Simulation summary

compound  symmetry  system  method  remark  result  experimental value
indium antimonide  -  (110) surface plane, 11.7 Å thin film  PET-OMat-S (machine-learned potential)  -  surface energy 0.35 J/m²  -
delta-hafnium nitride  -  neutral N interstitial (N$_\text{i}$), Hf-rich environment, 32 atoms per supercell  PBE  doubtful: it includes the strain energy of another functional's geometry  E$_{f}$ 7.13 eV  -
Al$_{3}$AuCo  P3m1, trigonal  (11$\bar{2}$0) surface plane, 6.1 Å thin film  LDA  -  work function Φ 4.84 eV  -
Sr2ScVO6  I4/m  -  HSE06  -  computed VBM–CBM gap 2.71 eV  -
CuAl3  Pm-3m  (111) surface, 11.4 Å film  PBEsol  -  work function Φ 4.04 eV  -
CGeSi$_{6}$  P3m1, trigonal  Al incorporated on the Ge sublattice (Al$_\text{Ge}$), 1-in-4 replacement  SevenNet-l3i5 (machine-learned potential)  -  substitution energy E$_{sub}$ 0.30 eV  -
CoRu  P4/mmm  (110) surface, 10.8 Å film  PBE  -  work function Φ 4.56 eV  -
ordered Ge$_{0.5}$Si$_{0.5}$C  R3m, rhombohedral  neutral C-site vacancy (V$_\text{C}$) (next to 3 Ge and 1 Si), 28-atom supercell  PBE  -  net spin magnetic moment per cell 2 Bohr magnetons; maximum site-projected spin moment 0.171 Bohr magnetons  -
Bi$_{3}$SbSeTe$_{5}$  Cm, monoclinic  -  PET-MAD-S 1.6 (machine-learned potential)  -  arithmetic mean of the Voigt and Reuss shear moduli 14.23 GPa; Hill-averaged Young's modulus 35.93 GPa; Voigt-Reuss-Hill Poisson ratio ν$_{VRH}$ 0.263; speed of sound (longitudinal, polycrystalline) 2.508 km s⁻¹; v$_{t}$ (polycrystal) 1.423 km s⁻¹; Θ$_{D}$ (elastic) 144.5 K  -
C49 hafnium disilicide  -  neutral Hf-on-Si antisite (Hf$_\text{Si}$) (next to 6 Hf and 2 Si), 30-atom supercell  optB86b-vdW  -  density of states within about 0.4 eV of the Fermi energy 0.273 states/eV per atom  -
ordered W$_{0.5}$Mo$_{0.5}$S$_{0.5}$Te$_{1.5}$  P3m1, trigonal  neutral Mo-on-S antisite (Mo$_\text{S}$), 24-atom simulation cell, with respect to the elemental phases  rev-vdW-DF2  -  E$_{f}$ 5.07 eV  -
potassium tetrafluorogallate  I$\bar{4}$m2, tetragonal  (100) surface plane, 14.9 Å thin film  HSE06  doubtful: the result may owe much to the strain of another method's geometry  computed minimum direct band gap 7.058 eV  -
ordered Hf$_{0.5}$Zr$_{0.5}$SSe  P2/m, monoclinic  ultrathin sheet, 1-layer slab  PBE+D3(BJ)  -  CBM depth below vacuum 5.20 eV  -
diamond cubic tin  -  (001) surface plane, 16.3-Å-thick slab passivated with hydrogen  PBEsol  -  CBM depth below vacuum 4.48 eV  -
bct carbon  I4/mmm, tetragonal  -  HSE06  -  computed largest energy gap near the Fermi level 3.473 eV; computed energy gap between occupied and unoccupied states 3.473 eV  C (diamond, Fd-3m): band gap 5.47 eV (undoped)
BiSbTe$_{2}$  P3m1, trigonal  Pb incorporated on the Sb sublattice (Pb$_\text{Sb}$) (site 3 of 3), 1-in-9 replacement  PBE  -  computed energy gap between occupied and unoccupied states 0.000 eV  -
C54-titanium disilicide  -  -  BLYP  doubtful: it includes the strain energy of another functional's geometry  E$_{form}$ -0.21 eV/atom  formation enthalpy -170.9 kJ/mol, or -0.5904 eV/atom (powder, high-temperature calorimetry)
tetramanganese nitride  Pm$\bar{3}$m, cubic  -  optB88-vdW  doubtful  density of states within about 0.4 eV of the Fermi energy 0.943 states/eV per atom; spin polarization near the Fermi level 43.50 %; maximum site-projected spin moment 3.091 Bohr magnetons  ordered moment 3.8 μB (for Mn, 1a site)
ordered Ba$_{0.5}$Sr$_{0.5}$HfSe$_{6}$  -  ultrathin sheet  PBEsol  doubtful  density of states within about 0.4 eV of the Fermi energy 0.337 states/eV per atom  -
black arsenic  -  ultrathin sheet, 5L  r²SCAN+D3(BJ)  -  ionization energy 4.47 eV  -
PtTe  R$\bar{3}$m, rhombohedral  -  SevenNet-l3i5 (machine-learned potential)  doubtful: it includes the strain energy of another functional's geometry  E$_{form}$ -0.36 eV/atom  -
tantalum pentoxide  Pmmn, orthorhombic  (010) surface plane, 13.0 Å thin film  vdW-DF  -  ionization energy 5.43 eV  -
RhRu$_{5}$  C2/m, monoclinic  -  PET-OMat-S (machine-learned potential)  -  E$_{form}$ 0.09 eV/atom  -
GaO$_{3}$Sc  R3c, rhombohedral  (11$\bar{2}$0) surface plane, 10.3 Å thin film  PBEsol  -  mean NN distance 1.905 Å; z$_{max}$ − z$_{min}$ of the slab's atomic positions 9.436 Å; minimum nearest-neighbour distance 1.791 Å  -
InGaSb2  P3m1  -  PET-OMAD-S (machine-learned potential)  -  B$_{0}$ 44 GPa  -
molybdenum diselenide  P2$_{1}$/m, monoclinic  -  r²SCAN+D3(BJ)  -  average interlayer distance d 6.430 Å  -
ordered Hf$_{0.5}$Zr$_{0.25}$Ti$_{0.25}$O$_{2}$  I$\bar{4}$, tetragonal  -  PBEsol  -  E$_{form}$ -3.49 eV/atom  -
Mn$_{2}$MoSi  Fm$\bar{3}$m, cubic  -  PBEsol  doubtful  density of states within about 0.4 eV of the Fermi energy 0.500 states/eV per atom  -
KAuC2N2  R-3  Na substituting for K (site 1 of 2), 1 in 6  PBE  -  a-axis lattice constant 7.388 Å; unit-cell edge length c 26.40 Å; mean dopant-site bond length (CN = 6) 2.634 Å; relative change in mean atomic volume -4.191 %  -
tetradymite-type Sb$_{2}$SeTe$_{2}$  R$\bar{3}$m, rhombohedral  ultrathin sheet, 1-layer slab  HSE06  -  computed minimum direct band gap 1.254 eV  bulk Sb2SeTe2 (R-3m): band gap 0.34 eV (296 K, optical transmission)
titanium nitride  -  (001) surface plane, 6.3 Å thin film  BLYP  -  computed VBM–CBM gap 0.00 eV  bulk TiN (rock-salt (B1), Fm-3m): band gap 0 eV (a metal, no gap)
SSe$_{5}$Sn$_{3}$  R3, rhombohedral  ultrathin sheet, 2L  HSE06@PBE  doubtful  CBM depth below vacuum 5.14 eV  -